DFT results

Within SevenNet-l3i5 (machine-learned potential), ThAsSe (P4/nmm, No. 129) is found to have a volume of 24.5 Å³ per atom.

WSeTe (P-6m2, No. 187) was studied in PBE (remark: doubtful: it includes the strain energy of another functional's geometry), where its formation energy equals -0.25 eV per atom.

Within LDA, Ag2Na2PF (P4mm, No. 99) (at 10 GPa) is found to have a density of states within about 0.2 eV of the Fermi level of 0.261 states/eV per atom.

ordered SrHf0.5Zr0.5O3 (Fm-3m, No. 225) was studied in PBEsol, where its volume equals 14.0 Å³ per atom.

Within r²SCAN, RbCuCoF5 (Imma, No. 74) is found to have a largest spin moment on one atom of 2.860 μB.

Within GFN1-xTB (tight binding), zinc blende boron phosphide (F-43m, No. 216) (-2% uniaxial strain along [110]) (remark: without LO-TO splitting) is found to have a highest zone-center phonon of 804 cm⁻¹. In experiments on unstrained BP (zinc blende, F-43m), the highest zone-centre phonon is 794 cm⁻¹ (300 K, Raman scattering).

Within PBE, MnNiP2S6 (C2) (+2.4% biaxial strain in the (001) plane) is found to have a largest spin moment on one atom of 4.057 μB.

SnSSe (P-3m1, No. 164) (-1.6% biaxial strain in the (0001) plane) was studied in PBE+D3(BJ), where its lowest optical phonon at the zone centre (negative if imaginary) equals 26.90 cm⁻¹.

Within HSE06@PBE, ordered Mg0.25Zn0.75O (I-42m, No. 121) (+1.5% biaxial strain in the (001) plane) is found to have a calculated smallest direct gap of 2.908 eV. Experiment gives Mg0.25Zn0.75O (alloy, wurtzite, P63mc) a band gap of 3.8 eV (film, 300 K, optical absorption).

Ni2Cu5 (R-3m) (+1.2% biaxial strain in the (0001) plane) was studied in LDA, where its volume equals 10.8 Å³ per atom.

Within LDA, CrMoB8 (C2/m) is found to have a volume of 7.7 Å³ per atom.

TiSnSe4 (P3m1, No. 156) (+0.75% uniaxial strain along [0001]) was studied in LDA (remark: without LO-TO splitting), where its highest zone-center phonon equals 275 cm⁻¹.

Sr2SbNbTe6 (P-3m1, No. 164) was studied in PET-OMat-S (machine-learned potential), where its volume equals 36.8 Å³ per atom.

Hf2N (P42/mnm) (at 16 GPa) was studied in MACE-MPA-0 (machine-learned potential), where its volume equals 14.6 Å³ per atom.

Within PBEsol, Cd5HgS3Te3 (P3m1) is found to have a volume of 29.5 Å³ per atom.

Within PBE, skutterudite LaOs4P12 (remark: doubtful: it includes the strain energy of another functional's geometry) is found to have a formation energy of -0.64 eV per atom.

ordered In0.5Ga0.5P0.5As0.5 (P-4m2, No. 115) (+1.5% biaxial strain in the (001) plane) was studied in LDA, where its volume equals 23.8 Å³ per atom.

silicon carbide (SiC) (P63/mmc, No. 194) was studied in r²SCAN, where its formation energy equals 0.50 eV per atom. In the lab, SiC (phase not stated) shows a formation enthalpy of -65.3 kJ/mol (298 K, marked uncertain).

Within PET-MAD-S 1.6 (machine-learned potential), ordered Sc0.5Al0.5N (P4/mmm, No. 123) is found to have a formation energy of -1.67 eV per atom.

Within SevenNet-l3i5 (machine-learned potential), PbCaTi2O6 (P4/mmm) is found to have a formation energy of -2.69 eV per atom.

SrSnS3 (R3m, No. 160) was studied in rev-vdW-DF2, where its formation energy equals -0.93 eV per atom.

HfCu3 (P63/mmc, No. 194) was studied in PET-OMat-S (machine-learned potential), where its volume equals 14.6 Å³ per atom.

Within r²SCAN, Rb2CuV2O7 (Cc) is found to have a magnetic moment of 0.00 μB per atom.

TaNb2V3N6 (Pm) (-3% uniaxial strain along [010]) was studied in PET-OMat-S (machine-learned potential), where its volume equals 9.7 Å³ per atom.